In experiments on NiTa2O6 (P42/mnm), the volume is 11.33 Å³/atom (diffraction). r2SCANh gives NiTa2O6 (space group No. 150) an atomic volume of 10.9 A^3/atom.

DFT (r2SCAN) predicts that Lu2RuAl (space group No. 38) has an atomic volume of 21.0 A^3/atom.